DFT results

- chalcostibite copper antimony disulphide (Pnma, orthorhombic): PET-OMat-S (machine-learned potential) average lattice thermal conductivity at room temperature 2.466 W m-1 K-1, κ$_l$,avg (300 K, no isotope scattering) 2.473 W m-1 K-1 [experimental value: thermal conductivity 1.5 W/(m K) (300 K)]
- monoclinic intermetallic Y$_2$ScPt$_6$Pd$_3$ (C2/m, monoclinic): r²SCAN+SOC cell volume per atom 16.7 Å³/atom
- monoclinic lanthanum silver oxide La$_2$Ag$_2$O$_5$ (C2/m, monoclinic): DFT (r2SCAN) (remark: without LO-TO splitting) top zone-centre optical mode 556 cm⁻¹
- NiCu2Zn (Fm-3m): PET-OMat-S (machine-learned potential) cell volume per atom 12.0 Å³/atom [experimental value: NiCu2Zn (P4/mmm): volume 12.01 Å³/atom (diffraction)]
- orthorhombic sodium indium iodide Na$_2$InI$_3$ (Immm, orthorhombic): OFR2 cell volume per atom 35.1 Å³/atom
- triclinic ordered Ag$_2$ZnSiSe$_{1.5}$S$_{2.5}$ (P1, triclinic), +1.5% uniaxial deformation along [100]: DFT (r2SCAN) calculated smallest direct gap 1.950 eV
- monoclinic NaCd$_2$GaSe$_3$S (Cm, monoclinic): DFT (r2SCAN) ΔE$_f$ -0.90 eV per atom
- rhombohedral barium lutetium oxide Ba$_3$Lu$_4$O$_9$ (R32, rhombohedral): DFT (LDA) electron effective mass 0.48 m₀
- orthorhombic palladium boride Pd$_2$B (Pnnm, orthorhombic), ε = +2% along [001], all other strain components zero: DFT-PBEsol mean density of states in a window of roughly ±0.2 eV centred on E$_F$ 0.279 states/eV per atom, E$_{strained}$ − E$_{unstrained}$ 3.971 meV/atom, uniaxial tensile stress (negative in compression) 5.059 GPa
- tetragonal LiLa$_2$AgO$_2$Se$_2$ (P$\bar{4}$m2, tetragonal): DFT (r2SCAN) (remark: doubtful: two programs disagree under PBEsol) birefringence n$_∥$ − n$_⊥$ relative to the optic axis -0.075
- orthorhombic francium nickel hydride FrNiH (Cmcm, orthorhombic): hybrid DFT (HSE06) (remark: doubtful) calculated smallest direct gap 0.457 eV
- rhombohedral GaSiS (R$\bar{3}$m, rhombohedral), using the GaGeS cell parameters: hybrid DFT (HSE06) calculated smallest direct gap 1.434 eV
- Nb2O2IBr3 (P1): rVV10 K$_0$ 34 GPa
- tetragonal LiKSTe$_4$ (I$\bar{4}$, tetragonal): SCAN electron effective mass 0.51 m₀
- tetragonal intermetallic Ta$_8$Au (I4/mmm, tetragonal): DFT-PBEsol mean density of states in a window of roughly ±0.2 eV centred on E$_F$ 0.786 states/eV per atom, Voigt–Reuss–Hill shear modulus 75.45 GPa, aggregate Young's modulus Y (VRH) 202.4 GPa, elastic stiffness coefficient c$_{11}$ 290.1 GPa, elastic stiffness coefficient c$_{12}$ 181.9 GPa, elastic stiffness coefficient c$_{13}$ 171.0 GPa
- rhombohedral lanthanum bismuth silver sulfide LaBi$_4$AgS$_8$ (R3m, rhombohedral): DFT-PBEsol static dielectric constant 21.1
- orthorhombic Pb$_3$SiGe$_4$ (Amm2, orthorhombic): hybrid DFT (HSE06) ΔE$_f$ 0.29 eV per atom
- rhombohedral Pb$_3$Zn$_2$Se$_2$Te$_3$ (R3m, rhombohedral): DFT (r2SCAN) density ρ 6.100 g/cm3, average distance from each atom to its closest neighbor 2.782 Å, length of lattice vector a 4.276 Å, lattice parameter c 66.70 Å, mean Pb-site bond distance (CN = 4) 3.105 Å
- HfVPt2 (Imma): DFT-PBEsol mean density of states in a window of roughly ±0.4 eV centred on E$_F$ 0.756 states/eV per atom, ω$_{max}$(Γ) of the simulation cell 250.7 cm⁻¹
- rhombohedral LuLiSTe (R$\bar{3}$m, rhombohedral): DFT-PBEsol elastic stiffness coefficient c$_{13}$ 35.25 GPa, elastic stiffness coefficient c$_{33}$ 79.88 GPa, elastic stiffness coefficient c$_{44}$ 28.63 GPa, Poisson's ratio (Voigt–Reuss–Hill average) 0.329, polycrystalline longitudinal elastic wave velocity v$_l$ 3.566 km/s, polycrystalline shear wave velocity 1.798 km/s
- trigonal HgZn$_5$S$_3$Se$_3$ (P3m1, trigonal): DFT (r2SCAN) calculated smallest direct gap 1.252 eV
- monoclinic intermetallic WZn (P2$_1$/m, monoclinic): DFT-PBEsol calculated band gap 0.00 eV
- rhombohedral ordered In$_{0.25}$Ga$_{0.25}$Al$_{0.5}$N (R$\bar{3}$m, rhombohedral), at a pressure of 20 GPa: DD-RSH-CAM calculated smallest direct gap 5.121 eV
- orthorhombic Sr$_3$AsSb (Pmmn, orthorhombic): hybrid DFT (HSE06) calculated smallest direct gap 1.453 eV